DFT results

Calculations on Pt2NiSi3 (R3m) with r²SCAN+rVV10 yield a volume per atom of 15.2 A^3/atom.

With HSE, we obtain for BiScBa2O6 (Fm-3m, No. 225) a volume per atom of 14.6 A^3/atom.

With HSEsol, we obtain for Al5Cu3NiRh (P4mm, No. 99) ((100) plane strained biaxially by +1%) a volume per atom of 12.7 A^3/atom.

With HSE, we obtain for InAl5SbAs5 (P3m1) (at 2 GPa) a volume per atom of 24.1 A^3/atom.

Calculations on HfRb4Se4 (I-42m, No. 121) ((001) plane strained biaxially by +2.25%) with r²SCAN yield a volume per atom of 51.3 A^3/atom.

With PET-OMat-S (machine-learned potential), we obtain for PdCaSi3 (Cmmm, No. 65) a volume per atom of 18.6 A^3/atom.

Calculations on HfPdCu (I4mm) (-1% biaxial strain in the (110) plane) with HISS yield a volume per atom of 15.8 A^3/atom.

Calculations on TiMg2SiN4 (Pmn21, No. 31) with HSE yield a volume per atom of 11.4 A^3/atom.

Calculations on Al2Rh3Fe (P4/mmm, No. 123) ((001) plane strained biaxially by -0.8%) with PET-OMat-S (machine-learned potential) yield a volume per atom of 13.4 A^3/atom.

Experimentally, AgAlS2 (I-42d) at ambient pressure has a volume of 20.80 Å³/atom (diffraction). With HSE12, we obtain for chalcopyrite silver thioaluminate (external pressure of 3 GPa) a volume per atom of 20.4 A^3/atom.

Calculations on Al4Co2NbTa (P-4m2, No. 115) with OFR2 yield a volume per atom of 14.3 A^3/atom.

With GGA-PBEsol, we obtain for MgZn3STe3 (Amm2) (+2% uniaxial strain along [100]) a volume per atom of 27.0 A^3/atom.

Calculations on In5P2Bi2Sb (C2, No. 5) with MACE-MPA-0 (machine-learned potential) yield a volume per atom of 33.1 A^3/atom.

Measurements on CsPbBr3 (Pnma) find a volume of 39.83 Å³/atom (diffraction). Calculations on orthorhombic caesium lead bromide with r²SCAN yield a volume per atom of 38.5 A^3/atom.

With r²SCAN, we obtain for Sb2Al3PAs4 (Imm2, No. 44) a volume per atom of 26.3 A^3/atom.

Calculations on NaIF6 (R-3m) with GGA-PBEsol yield a volume per atom of 17.4 A^3/atom.

With GGA-PBEsol, we obtain for CoMnGe (I4mm, No. 107) a volume per atom of 11.6 A^3/atom.

Calculations on In2TeSe (P-6m2, No. 187) with r²SCAN+D3(BJ) yield a volume per atom of 32.7 A^3/atom.

With r²SCAN, we obtain for CrLaCl2F4 (I4/mmm, No. 139) (ferromagnetic (101) sheets with alternating magnetization) a volume per atom of 22.9 A^3/atom.

With GGA-PBEsol, we obtain for Pb3PdPt2LaCa2 (Amm2, No. 38) a volume per atom of 23.3 A^3/atom.

With HSE, we obtain for CuMoTi6 (Pmmm, No. 47) a volume per atom of 16.1 A^3/atom.

Calculations on Ga6InAs3Sb4 (R3m, No. 160) ((0001) plane strained biaxially by -2%) with r²SCAN yield a volume per atom of 26.3 A^3/atom.

Calculations on VHf2S4Se2 (P3m1, No. 156) with rev-vdW-DF2 yield a volume per atom of 21.9 A^3/atom.

Calculations on chalcopyrite copper aluminium ditelluride (-1.6% uniaxial deformation along [100]) with GGA-PBEsol yield a volume per atom of 26.8 A^3/atom.